Calculated properties

When the (111) facet of L12 NbCo3 (8.3 Å thick film) is calculated with PBE (remark: doubtful: it includes the strain energy of another functional's geometry), the surface formation energy is 2.61 J/m².
We ran r2SCAN on a neutral vacancy on the silicon sublattice (V_{Si}) (site 3 of 4) in PtPd2NiSi4 (#6) (32-atom host supercell, chemical potentials taken from the elemental phases) and found that its defect formation energy is 1.06 eV.
When the (10-10) facet of PtCrSb2 (#164) (14.3 Å thick film) is calculated with PBEsol, the calculated energy band gap is 0.00 eV.
We ran HSEsol on a 2D slab of CdTiCl6 (#5) (2L) and found that its E_vac − E_CBM is 5.47 eV.
When PdPt2Co3O6 (#12) is calculated with SevenNet-0 (machine-learned potential), the volume per atom is 11.7 Å³/atom.
We ran PBEsol on a neutral sulfur-on-selenium antisite (S_{Se}) in CdMgSSe (#160) (28-atom host supercell, chemical potentials taken from the elemental phases) (remark: doubtful) and found that its defect formation energy is -0.24 eV.
We ran HSE06 on ordered WS0.25Se1.75 (#156) and found that its calculated largest E_g near the Fermi energy is 1.275 eV and its calculated energy gap between occupied and unoccupied states is 1.275 eV.
We ran PBEsol on a neutral vacancy on the niobium sublattice (V_{Nb}) in ZrNb2 (#227) (24-atom host supercell) and found that its mean radial displacement of the defect's first coordination shell (positive outward) is -0.350 angstrom and its maximum host-atom displacement Δr_max is 0.406 angstrom.
We ran HSE06@PBE on a (110) film of GaSb (about 13 Å thick) and found that its E_vac − E_CBM is 3.88 eV.
We ran LDA on the (001) facet of C54 titanium disilicide (#70) (6.4 Å thick film) and found that its DOS within ~0.2 eV of E_F is 0.939 states/eV per atom.
When a neutral tellurium-on-mercury antisite (Te_{Hg}) in ordered Cd0.5Hg0.5Te (#160) (28-atom host supercell) is calculated with PBEsol, the mean radial displacement of the defect's first coordination shell (positive outward) is 0.158 angstrom and the maximum host-atom displacement Δr_max is 0.281 angstrom.
We ran HSE06 on TiBiRu2O6 (R3) and found that its magnetic moment per atom is 0.10 μB per atom.
When the (110) facet of LiAg2Cd (#123) (4.5 Å thick film) is calculated with PBEsol, the mean nearest-neighbour (NN) spacing is 2.788 angstrom, the vertical distance between the film's topmost and bottommost nuclei is 3.114 angstrom and the closest atom–atom distance is 2.768 angstrom.
We ran RPBE on MgCo6Si2Ge4 (#187) (remark: doubtful: it includes the strain energy of another functional's geometry) and found that its formation energy per atom is -0.25 eV atom⁻¹.
When stishovite (silicon(IV) oxide) is calculated with r2SCAN (remark: doubtful: it includes the strain energy of another functional's geometry), the formation energy per atom is -2.92 eV atom⁻¹. In the lab, it shows a formation enthalpy of -874.4 kJ/mol (stishovite, 298 K).
We ran HSE06@PBE on ordered Mg0.75Zn0.25O (#65) and found that its calculated largest E_g near the Fermi energy is 4.993 eV and its calculated energy gap between occupied and unoccupied states is 4.993 eV.
When a 2D slab of In2SbI (#186) (2L) is calculated with r²SCAN+D3(BJ), the mean nearest-neighbour (NN) spacing is 2.922 angstrom, the z_max − z_min of the atomic positions is 14.49 angstrom and the mean interlayer distance is 8.956 angstrom.
When the (101) facet of NaGaTe2 (#140) (7.8 Å thick film) is calculated with r2SCAN, the ionization potential is 5.18 eV.
We ran PBE0 on N substituting for O (next to 2 Ge and 1 Sn) in SnGeO4 (Cmmm) (1 in 16) and found that its calculated largest E_g near the Fermi energy is 3.619 eV, its calculated energy gap between occupied and unoccupied states is 3.619 eV, its total spin magnetic moment of the cell is 1 μ_B and its maximum site-projected spin moment is 0.639 μ_B.
We ran PBEsol on a calcium substitutional on potassium (Ca_{K}) in K2NiO2 (#139) (-1% (001) epitaxial strain, dopant fraction 1/10) and found that its total spin magnetic moment of the cell is 9 μ_B and its maximum site-projected spin moment is 1.134 μ_B.
We ran PBEsol on the (100) facet of Ga2AlP3 (#44) (3.9 Å thick film) and found that its surface formation energy is 0.74 J/m².
We ran r²SCAN+rVV10 on Zr2HfTiO8 (#1) (remark: doubtful: it includes the strain energy of another functional's geometry) and found that its excess enthalpy over a mechanical mixture of Pc ZrTiO4 and Pc ZrHfO4 is 15.48 meV per atom.
When aluminium (#12) is calculated with MACE-MPA-0 (machine-learned potential), the volume per atom is 16.5 Å³/atom. As measured, Al (Fm-3m) has a volume of 16.60 Å³/atom (diffraction).
We ran r2SCAN on Ge2Al2S5 (P-3m1) (remark: doubtful: it includes the strain energy of another functional's geometry) and found that its formation energy per atom is -0.70 eV atom⁻¹.
When the (11-20) facet of ordered Hg0.5Zn0.5Te (#156) (6.8 Å thick film) is calculated with PBE, the calculated lowest direct bandgap is 1.432 eV.
When a neutral bromine-on-sulfur antisite (Br_{S}) in demicheleite-(Br) (bismuth thiobromide) (24-atom host supercell, chemical potentials taken from the elemental phases) is calculated with PBE+D3(BJ), the defect formation energy is 0.57 eV.
We ran PBE on Li4B2O5 (#15) and found that its CBM effective mass is 0.75 m0.
We ran PBE on the (0001) surface of Li3Al2 (R-3m) (18.8 Å film) and found that its work function is 4.23 eV.
When the (010) facet of CoAg2Cu (#12) (6.7 Å thick film) is calculated with PW91, the work function is 4.13 eV.
When a tellurium substitutional on arsenic (Te_{As}) (next to 4 Ga) in Ga2AlPAs2 (#156) (1-in-8 replacement) is calculated with PBE, the length of lattice vector a is 4.053 angstrom, the unit-cell edge length c is 9.894 angstrom, the mean distance between the dopant and its 4 nearest neighbours is 2.708 angstrom and the change in cell volume per atom is 3.428 %.
When a nickel substitutional on palladium (Ni_{Pd}) in C15 EuPd2 (with 25% nickel) is calculated with PBE (remark: doubtful), the DOS within ~0.4 eV of E_F is 1.472 states/eV per atom and the spin polarisation in the vicinity of the Fermi level is 68.49 %.
When a neutral B vacancy in Mg6Zn2BN (P4/mmm) (40-atom cell, from the pure elements) is calculated with PBEsol (remark: doubtful: it includes the strain energy of another functional's geometry), the defect formation energy is -1.85 eV.